First-principles data

DFT-r2SCAN predicts that Cu3In2GaSe6 (space group C2) has an E_form of -0.6 eV per atom. Boltzmann equation in r2SCAN gives verbeekite (PdSe2) a Wigner coherence term as a fraction of the total lattice thermal conductivity at 300 K (r2SCAN, Boltzmann transport) of 0.72 %, an anisotropy factor κ_lat(max)/κ_lat(min) at T = 300 K from the BTE with the r2SCAN meta-GGA of 2.33, a lowest principal lattice thermal conductivity at 300 K from the phonon Boltzmann equation with r2SCAN force constants of 4.92 W m-1 K-1, a ⟨Γ/ω⟩ (phonon BTE, r2SCAN, 300 K) of 0.63 % and a r2SCAN direction-averaged lattice thermal conductivity κ_L at 300 K of 8.3 W m-1 K-1. When PdSe2 (Pbca) is measured, the thermal conductivity is 25.35 W/(m K) (nanostructure, 7.2 nm, in the basal plane, 295 K, micro-Raman thermometry). DFT-HSE06 predicts that (NO)(PF6) (space group R3) has a computed smallest valence-to-conduction band separation at the same k-point of 4.32 eV. HSE06 with spin-orbit coupling where it matters, at 300 K predicts that CsK2As (space group Fm-3m) has a HSE06 density-of-states hole mass m_dh of 5.57 m_e. DFT-r2SCAN gives BaMnF6 (space group R-3m) a G of 27 GPa and an E of 71 GPa. Boltzmann equation in PET-MAD, on a structure that the potential relaxed and DFT didn't gives LiScSeS (space group P3m1) (temperature: 300, grain: 20) an orientationally averaged lattice thermal conductivity κ_lat with grain-boundary scattering (d = 20 nm, T = 300 K, ML potential, BTE) of 3.34 W m-1 K-1. r2SCANh predicts that Lu2W2O9 (space group Cmce) has a static dielectric constant of 8. isotropic Eliashberg theory in r2SCAN predicts that LaB (space group Cmcm) (spin-orbit: if heavy) has an isotropic Eliashberg T_c of 1.8 K. DFT-r2SCAN gives the (31-1) facet of Y4ZrRu2N (space group C2/c) an E_vac − E_F of 3.0 eV. DFT-PBEsol predicts that Ba3Al4O9 (space group P-31c) has a total magnetic moment per atom of 0.0 Bohr magnetons per atom. HSE06+D3 gives SmSbS3 (space group Pnma) a cell volume per atom of 21 Å³/atom. DFT-r2SCAN predicts that HfTa5N3 (space group Cm) has a cell volume per atom of 14 Å³/atom.